First-principles data

1. (110) Mo surface, 13.4 Å film: PBE work function 4.55 eV [expt.: work function = 4.95 eV ((110) face)]
2. HfSeS, 2D sheet: TPSS (remark: doubtful: it includes the strain energy of another functional's geometry) formation energy -1.51 eV per atom
3. NbVSn2O8 in Immm: SevenNet-0 (machine-learned potential) shear modulus (Hill average) 60.84 GPa, Young's modulus (Hill average) 163.4 GPa, highest zone-centre vibration of the computed cell 735.6 cm⁻¹, Poisson's ratio (Hill average) 0.343, longitudinal speed of sound in a polycrystal 6.612 km/s, transverse speed of sound in a polycrystal 3.235 km/s
4. W4TaMo3 in Pm: PET-OMat-S (machine-learned potential) shear modulus (Hill average) 90.96 GPa, Young's modulus (Hill average) 244.2 GPa, highest zone-centre vibration of the computed cell 251.0 cm⁻¹, energy of mixing from WMo and WTa in the Ama2 structure -10.48 meV/atom, Poisson's ratio (Hill average) 0.342, longitudinal speed of sound in a polycrystal 5.008 km/s
5. Ta6SnSb in Pm-3: SevenNet-l3i5 (machine-learned potential) bulk modulus 181 GPa
6. Al5N2P2As in R3m, neutral Cu interstitial, 30-atom cell: AM05 density of states within about 0.4 eV of the Fermi level 0.141 states/eV per atom
7. Y3ScCu4 in Im-3m: PBE volume 20.2 Å³ per atom
8. BaPd2SbBi in Pmm2: SevenNet-0 (machine-learned potential) volume 26.2 Å³ per atom